Simulation summary

Crystal & Space group & System & Theory & Remark & Result & experiment \\
\hline
ZrTiPb2 & Pmma & - & DFT (LDA) & - & mean atomic volume 21.5 Å^3/atom & - \\
MnCd$_3$ & P4/mmm, #123 & - & MACE-MPA-0 (machine-learned potential) & doubtful: it relaxed to a cell whose proportions differ from the given one's by over 8% & mean atomic volume 20.0 Å^3/atom & - \\
Mg$_2$InAl$_3$O$_8$ & R$\bar{3}$m, #166 & - & DFT-PBE & doubtful: it includes the strain energy of another functional's geometry & formation enthalpy -2.73 eV/atom & - \\
CsRbPtCl$_6$ & F$\bar{4}$3m, #216 & - & HSE06@PBE & - & calculated minimum direct band gap 3.365 eV & - \\
TlIn$_3$As$_4$ & P3m1, #156 & - & GFN1-xTB (tight binding) & - & mean atomic volume 28.8 Å^3/atom & - \\
AlB$_2$As$_3$ & P$\bar{6}$m2, #187 & at 1 GPa & PBE+D3(BJ) & - & electronic density of states near the Fermi level (within about 0.4 eV) 0.260 states/eV per atom & - \\
Zn$_3$InScO$_6$ & R3m, #160 & +3% axial strain in the [11$\bar{2}$0] direction & DFT-r2SCAN & doubtful: two programs disagree under PBEsol & harmonic mean of the directional hole effective masses 1.316 m_0 & - \\
Ge9SnSi2 & Cm & +4.5% uniaxial strain along [010] & DFT-PBEsol & - & mean atomic volume 23.8 Å^3/atom & - \\
B2 nickel monoaluminide & Pm$\bar{3}$m, #221 & +1.6% biaxial strain in (111), no Poisson relaxation & DFT-PBEsol & - & avg. NN distance r$_{NN}$ 2.479 Å; shortest bond length from Al to its first coordination sphere 2.479 Å; maximum first-shell Al–neighbour separation r$_{max}$ 2.514 Å & - \\
thorium titanate (ThTi$_2$O$_6$) & C2/m, #12 & +3% axial strain in the [001] direction & DFT-r2SCAN & - & unit-cell edge length a 9.890 Å; lattice constant b 3.791 Å; c 7.261 Å; ρ$_{calc}$ 5.968 g/cm³; avg. NN distance r$_{NN}$ 1.943 Å; shortest bond length from Th to its first coordination sphere 2.319 Å & ThTi2O6 (C2/m): a = 9.822, b = 3.824, c = 7.036 Å (on the paper's own axes), density = 6.13 g/cm³ (synthetic, calcined hydroxides, X-ray diffraction) \\
SnSi$_4$Ge$_5$ & Imm2, #44 & - & SevenNet-0 (machine-learned potential) & - & frequency of the lowest Γ-point optical mode (negative values denote imaginary frequencies) 48.22 cm^-1 & - \\
S & C2/m & - & PBE+D3(BJ) & - & Fermi velocity averaged over the Fermi surface 4.595 10⁵ m/s & - \\